Simulation summary

[r²SCAN+rVV10] magnesium superoxide (Mg(O2)2) (space group I4/mmm, no. 139): volume = 9.9 Å3/atom
[DFT (r2SCAN)] Na4CoS4 (space group P-421c): volume = 22.1 Å3/atom
[DFT (r2SCAN)] Mo2Ce3N6 (space group I4/mmm, no. 139): volume = 13.8 Å3/atom
[r²SCAN+rVV10] SrGeTe3 (space group R-3, no. 148): volume = 34.9 Å3/atom
[r²SCAN+rVV10] BaNiO3-type barium zirconium selenide: volume = 28.4 Å3/atom
[DFT (PBE)] Ga3Co (space group Pnma, no. 62): volume = 14.9 Å3/atom [experimental value: Ga3Co (P42/mnm): volume 15.64 Å³/atom (diffraction)]
[r²SCAN+rVV10] CrMnSe2Br (space group Pnma, no. 62): volume = 22.3 Å3/atom
[hybrid DFT (HSE06)] HgRbF3 (space group P4/mmm, no. 123): volume = 18.2 Å3/atom [experimental value: HgRbF3 (Pm-3m): volume 17.86 Å³/atom (diffraction)]
[DFT (r2SCAN)] Au2SrF8 (space group I4/m, no. 87): volume = 16.9 Å3/atom
[DFT (r2SCAN)] In9Nb (space group P4/nmm, no. 129): volume = 25.1 Å3/atom
[r²SCANh] Ba3N6C2 (space group C2/m, no. 12): volume = 19.8 Å3/atom
[r²SCAN+rVV10] Ta3OsSe2 (space group P4mm, no. 99): volume = 18.5 Å3/atom
[r²SCAN+rVV10] Y2Br3 (space group C2/m): volume = 29.5 Å3/atom
[DFT (r2SCAN)] Li2SrTiO4 (space group Ama2): volume = 12.1 Å3/atom
[DFT (r2SCAN)] Ru2Re3V (space group P-62m, no. 189): volume = 14.1 Å3/atom
[r²SCAN+D4] OH2I2Cl (space group C2), no spin: volume = 23.9 Å3/atom
[r²SCAN+U] cobalt pyrovanadate (Co2V2O7) (space group C2/c, no. 15): volume = 13.4 Å3/atom [experimental value: Co2V2O7 (P21/c): volume 11.71 Å³/atom (diffraction)]
[DFT (r2SCAN)] TlLa3 (space group Pm-3m, no. 221): volume = 32.7 Å3/atom [experimental value: volume 33.75 Å³/atom (diffraction)]
[DFT (r2SCAN)] Pt2RhCo2 (space group I4/mmm, no. 139): volume = 13.5 Å3/atom
[r²SCAN+rVV10] NiBeO3 (space group R3m, no. 160): volume = 8.8 Å3/atom
[DFT (r2SCAN)] Mn4CsP3 (space group P4/mmm, no. 123): volume = 21.5 Å3/atom
[DFT (PBE)] MnLi2F4 (space group Fd-3m, no. 227): volume = 11.2 Å3/atom
[DFT (r2SCAN)] TiCrNaO4 (space group Pmma, no. 51): volume = 11.9 Å3/atom
[HSEsol] CdKP (space group P-6m2, no. 187): volume = 27.6 Å3/atom
[hybrid DFT (HSE06)] SrZn2As2 (space group P-3m1): volume = 22.6 Å3/atom
[r²SCAN+rVV10] CuKF4 (space group C2/c, no. 15): volume = 13.2 Å3/atom
[DFT (PBE)] AlSc3O6 (space group R-3, no. 148): volume = 11.2 Å3/atom
[r²SCAN+rVV10] PbLuCuS3 (space group P21/m): volume = 21.5 Å3/atom
[DFT (PBEsol)] BePt2 (space group Cmcm, no. 63): volume = 12.6 Å3/atom
[DFT (r2SCAN)] CrSrO2 (space group Cmcm, no. 63): volume = 14.6 Å3/atom
[DFT (r2SCAN)] GaNiSi (space group I4/mmm, no. 139): volume = 13.9 Å3/atom
[DFT (r2SCAN)] La3Tm3AuBi2 (space group P-62m): volume = 30.6 Å3/atom